Crystal	Space group	System	Theory	Remark	Result	measured
LaMgIrSi2	#119	-	r²SCAN	-	average Bader volume of La 21.0 Å³; average Bader volume of Mg 5.4 Å³; average Bader volume of Ir 26.3 Å³; average Bader volume of Si 20.3 Å³	-
La6AsO12	#148	-	r²SCAN	-	G-modulus 45.8 GPa; Young's modulus of elasticity 122 GPa; Poisson's ratio 0.33; D_calc 6.09 g cm⁻³; B 122 GPa; A_U 0.21	-
SrRh2SiP	#107	-	r²SCAN	-	average Bader volume of Sr 16.9 Å³; average Bader volume of Rh 18.4 Å³; average Bader volume of Si 15.2 Å³; average Bader volume of P 18.6 Å³	-
SrNi2P4	#70	-	r²SCAN	-	Drude plasma frequency 2.88 eV; root-mean-square Fermi velocity 3.99 ×10⁵ m/s; electrical resistivity times electron MFP 24.8 ×10⁻¹⁶ Ω m²; min. plasma freq. 2.49 eV; maximum Drude plasma frequency 3.31 eV; product of resistivity and electron mean free path along the most favourable axis 18.2 ×10⁻¹⁶ Ω m²	-
NiMn2O6	#162	-	r²SCAN+U	-	formation energy -1.39 eV/atom	-
Ca2MgPt3Ga4	#115	-	r²SCAN	-	real part of the relative permittivity at 633 nm -13; absorptive part ε_2 of the complex permittivity for 633 nm light 13	-
SrAgAu	P-6m2	-	r²SCAN	-	Drude plasma frequency 5.01 eV; root-mean-square Fermi velocity 9.03 ×10⁵ m/s; electrical resistivity times electron MFP 18.1 ×10⁻¹⁶ Ω m²; min. plasma freq. 3.97 eV; maximum Drude plasma frequency 5.46 eV; product of resistivity and electron mean free path along the most favourable axis 15.6 ×10⁻¹⁶ Ω m²	-
Ta5Nb2Pt	C2/m	-	r²SCAN	-	Fermi-level density of states g(E_F) in the presence of SOC 0.77 per eV per atom; atomisation energy per atom including spin-orbit effects 7.12 eV/atom	-
DyRh2B2C	I4/mmm	-	r²SCAN	-	reflectance at 450 nm 52 %; reflectance at 550 nm 50 %; reflectance at 633 nm 49 %; reflectance at 650 nm 49 %	-
Ba2Pd4InSn3	#115	-	r²SCAN	-	N_5d(E_F) of Ba in states/(eV·Ba atom) 0.69; N_4d(E_F) of Pd in states/(eV·Pd atom) 0.29; N_5s(E_F) of In in states/(eV·In atom) 0.060; N_5p(E_F) of In in states/(eV·In atom) 0.80; N_5s(E_F) of Sn in states/(eV·Sn atom) 0.059; N_5p(E_F) of Sn in states/(eV·Sn atom) 0.83	-
ZnSn3(P2O7)2	#14	-	r²SCAN shifted to the HSE06 gap	-	refractive index n (λ → ∞) 1.97; electronic dielectric constant 3.89; optical constant n at 589 nm 2.11; long-wavelength birefringence 0.260; Δn(589 nm) 0.437; Abbe value 6.4	-
Hf6IrSb2	#189	-	r²SCAN	-	N_5d(E_F) of Hf in states/(eV·Hf atom) 0.62; N_5d(E_F) of Ir in states/(eV·Ir atom) 0.28; N_5s(E_F) of Sb in states/(eV·Sb atom) 0.005; N_5p(E_F) of Sb in states/(eV·Sb atom) 0.044	-
AgZrF6	#2	-	r²SCAN	-	G-modulus 12.0 GPa; Young's modulus of elasticity 28.0 GPa; Poisson's ratio 0.17; D_calc 4.20 g cm⁻³; B 9.9 GPa; A_U 8.2	-
CrFe3	Cmmm	-	r²SCAN	-	reflectance at 450 nm 57 %; reflectance at 550 nm 57 %; reflectance at 633 nm 59 %; reflectance at 650 nm 59 %	-
CsPuHCl6	#1	-	r²SCAN+rVV10	-	hole eff. mass (20° from [10−1]) 6.3 m0; hole effective mass m_h* at 21° from [100] 10 m0	-
Sr2InSbSe5	Cmc21	-	r²SCAN	-	non-SOC r2SCAN band gap 1.16 eV	-
K3SmAs2S8	#15	-	HSE	4f levels left out	theoretical lowest direct bandgap 2.90 eV	band gap 2.2 eV (UV/vis/NIR spectroscopy)
Li4Ni3SnO8	#12	119Sn nuclear gamma resonance (NGR) spectrum	r²SCAN	-	Sn isomer shift relative to CaSnO3 or SnO2 0.27 mm/s; quadrupole splitting ΔE_Q of Sn 0.42 mm/s; electric field gradient (EFG) V_zz at tin nuclei -4.98 ×10²¹ V/m²; EFG asymmetry parameter η at the Sn site 0.22	-
TaPtTe5	#63	-	r²SCAN+rVV10	-	stiffness matrix element C44 4.4 GPa; stiffness matrix element C55 40.2 GPa; stiffness matrix element C66 9.5 GPa	-
YZrGa4	#119	-	r²SCAN	-	formation energy -0.64 eV/atom	-
CmWN3	#40	-	r²SCAN	-	mean net Bader charge per curium atom 2.03 e; mean Bader charge on tungsten atoms 2.52 e; mean Bader charge on nitrogen atoms -1.52 e	-
Sc4AuAsSe2	#10	-	r²SCAN	-	imaginary part of the interband dielectric function at 3 eV 7.4; imaginary part of the interband dielectric function at 5 eV 8.7	-
Ba2HfS4	#11	-	r²SCAN+rVV10	-	DOS effective mass m_d* of the conduction band 0.72 m0; CB effective density of states at 300 K 1.5e+19 cm^-3; CB1–CB2 separation 0.61 eV; effective hole mass 1.5 m0; density-of-states mass m_d* for holes 2.6 m0; effective density of states in the valence band at 300 K 1e+20 cm^-3	-
Ag3Al4	#160	-	r²SCAN	-	bare conduction-electron plasma energy E_p 6.39 eV; energy of the lowest plasmon mode 12.34 eV; −ε_1/ε_2 at 633 nm 1.2; α_s (opaque sample) 17 %; fraction of daylight transmitted by a 10-nm-thick film 13 %; width of the hyperbolic frequency range 0.00 eV	-
Rh3S8	P21/c	-	r²SCAN	-	mean atomic volume 16.7 Å3/atom	-
gamma-MgAgSb	-	-	r²SCAN+rVV10	-	average Bader volume of Mg 7.0 Å³; average Bader volume of Ag 25.7 Å³; average Bader volume of Sb 35.5 Å³	-
D019 CeAl3	-	-	r²SCAN	-	lightness in the CIE L*a*b* color space 80; CIELAB a* (+ red, − green) 1; CIELAB b* 3; CIE 1976 a,b chroma 3	-
SrCu(HF2)F4	#2	-	r²SCAN	-	electric field gradient (EFG) V_zz at strontium nuclei 2.14 ×10²¹ V/m²; EFG asymmetry parameter η at the Sr site 0.87; absolute value of eQV_zz/h at the strontium nucleus 15.8 MHz; highest-frequency Sr NQR line 2.46 MHz; electric field gradient (EFG) V_zz at copper nuclei -24.3 ×10²¹ V/m²; EFG asymmetry parameter η at the Cu site 0.04	-
C13H14N2O	#2	-	r²SCAN+rVV10 shifted to the HSE06 gap	-	refractive index n (λ → ∞) 1.91; electronic dielectric constant 3.66; optical constant n at 589 nm 2.13; long-wavelength birefringence 0.731; Δn(589 nm) 1.172; photon energy hν at the 1 per micron onset of direct absorption 2.71 eV	-
KTaF6	#225	-	r²SCAN	-	mean atomic volume 23.6 Å3/atom	-
Ti2CoCu	#225	-	r²SCAN	-	real part of the relative permittivity at 633 nm 4.5; absorptive part ε_2 of the complex permittivity for 633 nm light 14	-
PdAg4Au2	#65	-	r²SCAN	-	real part of the relative permittivity at 633 nm -9.2; absorptive part ε_2 of the complex permittivity for 633 nm light 9.0	-